DFT results

Crystal & Symmetry & System & Method & Remark & Result & experiment \\
\hline
tetragonal Sc$_2$TaVO$_8$ & No. 82 & +1.5% (001) biaxial strain & DFT (PBEsol) & - & mean atomic volume 10.7 Å³ per atom & - \\
trigonal WTiS$_2$Se$_2$ & No. 156 & - & rev-vdW-DF2 & - & mass density 6.400 g cm⁻³; average nearest-neighbor distance ⟨d$_{NN}$⟩ 2.462 angstrom; lattice constant a 3.345 angstrom; unit-cell parameter c 12.15 angstrom; mean distance between the titanium site and the 6 closest atoms 2.470 angstrom & - \\
orthorhombic Nb$_2$S$_5$ & No. 65 & - & SevenNet-l3i5 (machine-learned potential) & doubtful: it relaxed to a cell whose proportions differ from the given one's by over 8% & minimum optical phonon frequency ω$_{min}$ at the Γ point (imaginary modes negative) -130.4 1/cm & - \\
trigonal Sn$_2$V$_2$Te$_5$ & No. 164 & in the unit cell of Ge$_2$V$_2$Te$_5$ & DFT-LDA & - & electronic density of states near the Fermi level (within about 0.2 eV) 0.816 states/eV per atom; spin polarization near E$_F$ 92.22 %; largest atomic spin magnetic moment 2.574 Bohr magnetons & - \\
orthorhombic ordered InTe$_{0.25}$Se$_{0.5}$S$_{0.25}$ & No. 42 & - & DFT (PBEsol) & - & ΔE$_f$ -0.36 eV/atom & - \\
triclinic Li$_3$AlAs$_2$Mo$_2$O$_{14}$ & No. 2 & - & PBE0@PBE & - & calculated band-gap energy 5.46 eV & - \\
elpasolite Cs2LiYCl6 & Fm-3m & -2.4% uniaxial strain along [001] & HSE06@PBE & - & calculated band-gap energy 6.52 eV & unstrained Cs2LiYCl6 (Fm-3m): band gap = 7.5 eV (estimate from optical spectroscopy) \\
BiSeI & Pnma & - & r2SCAN meta-GGA & - & electron effective mass 0.28 mₑ & - \\